formula, symmetry, system, theory, result, experimental value
Sr2FeNiO6, "P4/mmm, #123", -, PBE, a-axis lattice constant 3.850 Å; c-axis length 7.642 Å; volumetric mass density 5.654 g/cm³; average nearest-neighbor distance 2.061 Å; average distance from Ni to its 6 nearest neighbors 1.933 Å, -
Al2PAs, P-4m2, "Zn substituting for Al (next to 4 P), 1 in 16", PBE, "a-axis lattice constant 3.959 Å; c-axis length 11.30 Å; doped-site bond distance d_avg, averaged over the 4 nearest neighbours 2.408 Å; change in average atomic volume -0.075 %", -
AuAg, "R-3m, #166", -, PBE, a-axis lattice constant 2.943 Å; c-axis length 14.27 Å, -
Al3V3N8, R3, -, PBEsol, a-axis lattice constant 9.712 Å; c-axis length 5.865 Å, -
Zn2LaCAs, "P4mm, #99", -, PBE, a-axis lattice constant 4.046 Å; c-axis length 5.912 Å; volumetric mass density 6.117 g/cm³; average nearest-neighbor distance 2.315 Å; average distance from As to its 8 nearest neighbors 2.914 Å, -
TiNbSi4, "F222, #22", -, PBEsol, a-axis lattice constant 4.778 Å; unit-cell edge length b 8.246 Å; c-axis length 8.584 Å; volumetric mass density 4.971 g/cm³; average nearest-neighbor distance 2.535 Å; minimum interatomic distance 2.519 Å, -
In3GaTe4, P3m1, -, r2SCAN+D3(BJ), a-axis lattice constant 4.253 Å; c-axis length 17.60 Å, -
PbSiGe2, P-4m2, -, PBEsol, a-axis lattice constant 4.145 Å; c-axis length 6.013 Å; volumetric mass density 6.117 g/cm³; average nearest-neighbor distance 2.508 Å; average distance from Ge to its 4 nearest neighbors 2.565 Å, -
GeSi2, "C2/m, #12", "Ga_Ge defect, 25% Ga", PBE, "a-axis lattice constant 13.12 Å; unit-cell edge length b 3.912 Å; c-axis length 5.604 Å; doped-site bond distance d_avg, averaged over the 4 nearest neighbours 2.457 Å; change in average atomic volume 0.526 %", -
3R-CuInO2, -, "Co_Cu defect, 1 in 7", r2SCAN, "a-axis lattice constant 3.315 Å; c-axis length 17.38 Å; doped-site bond distance d_avg, averaged over the 2 nearest neighbours 1.819 Å; change in average atomic volume 0.201 %", -
NiPtAs4, P21/c, "Sn substituting for As (next to 1 As, 2 Ni and 1 Pt), 1 in 16", PBEsol, "a-axis lattice constant 5.868 Å; unit-cell edge length b 5.889 Å; c-axis length 5.896 Å; doped-site bond distance d_avg, averaged over the 4 nearest neighbours 2.564 Å; change in average atomic volume 1.630 %", -
ordered GaTe0.25Se0.5S0.25, "P3m1, #156", "Si_Ga defect (site 3 of 4), 1 in 16", PBE+D3(BJ), "a-axis lattice constant 3.816 Å; c-axis length 15.81 Å; doped-site bond distance d_avg, averaged over the 4 nearest neighbours 2.542 Å; change in average atomic volume -0.740 %", -
IrCo2Ni, P3m1, -, PBE, a-axis lattice constant 2.615 Å; c-axis length 8.192 Å, -
InN, "F-43m, #216", "Sn_In defect, 1 in 16", PBE, "a-axis lattice constant 5.058 Å; doped-site bond distance d_avg, averaged over the 4 nearest neighbours 2.123 Å; change in average atomic volume 0.325 %", -
SnZnTe2, Pm, "Ag substituting for Sn, 25% Ag", PBE, "a-axis lattice constant 4.431 Å; unit-cell edge length b 4.321 Å; c-axis length 6.725 Å; doped-site bond distance d_avg, averaged over the 8 nearest neighbours 3.355 Å; change in average atomic volume -5.494 %", -
Sb4S3Te3, -, "Pb substituting for Sb (site 2 of 2) in a sheet, 1 in 8", PBE, "a-axis lattice constant 4.144 Å; unit-cell edge length b 7.196 Å; thickness between the outermost atoms 7.270 Å; doped-site bond distance d_avg, averaged over the 6 nearest neighbours 3.114 Å; ΔA_atom/A_atom 1.773 %", -
CsRbAgSbCl6, "F-43m, #216", -, r2SCAN, a-axis lattice constant 10.66 Å, -
NiAl3, "R-3m, #166", -, PBEsol, a-axis lattice constant 2.816 Å; c-axis length 24.81 Å; volumetric mass density 4.082 g/cm³; average nearest-neighbor distance 2.536 Å; minimum interatomic distance 2.443 Å, NiAl3 (Pnma): density = 3.957 g/cm³ (X-ray)
Mg3ZnO4, R-3m, "Al substituting for Zn, 16.7% Al", LDA, "a-axis lattice constant 2.968 Å; c-axis length 57.87 Å; doped-site bond distance d_avg, averaged over the 6 nearest neighbours 1.957 Å; change in average atomic volume 0.878 %", -
LuNi2B2C, "I4/mmm, #139", -, PBEsol, a-axis lattice constant 3.428 Å; c-axis length 10.49 Å; volumetric mass density 8.782 g/cm³; average nearest-neighbor distance 1.834 Å; minimum interatomic distance 1.489 Å, a = 3.462 Å (298 K)
Cs2PdBr4, "P4/mmm, #123", "Se_Br defect, 1 in 16", PBEsol, a-axis lattice constant 7.631 Å; c-axis length 4.891 Å; average distance from the impurity site to its closest neighbour 2.322 Å; change in average atomic volume -0.204 %, -
MoPt2, "Immm, #71", -, PBE, a-axis lattice constant 2.780 Å; unit-cell edge length b 3.973 Å; c-axis length 8.357 Å; volumetric mass density 17.49 g/cm³; average nearest-neighbor distance 2.746 Å; minimum interatomic distance 2.729 Å, "a = 2.748, b = 3.915, c = 8.238 Å (diffraction, on the paper's own axes)"
InAl2Sb3, "P1, #1", "Sn_Al defect (site 2 of 4), 1 in 8", r2SCAN, "a-axis lattice constant 4.505 Å; unit-cell edge length b 7.733 Å; c-axis length 11.86 Å; doped-site bond distance d_avg, averaged over the 4 nearest neighbours 2.890 Å; change in average atomic volume 2.399 %", -
In2AlSb3, "I-4m2, #119", "Co_Al defect, 1 in 5", PBE, "a-axis lattice constant 4.576 Å; c-axis length 19.30 Å; doped-site bond distance d_avg, averaged over the 4 nearest neighbours 2.547 Å; change in average atomic volume -1.997 %", -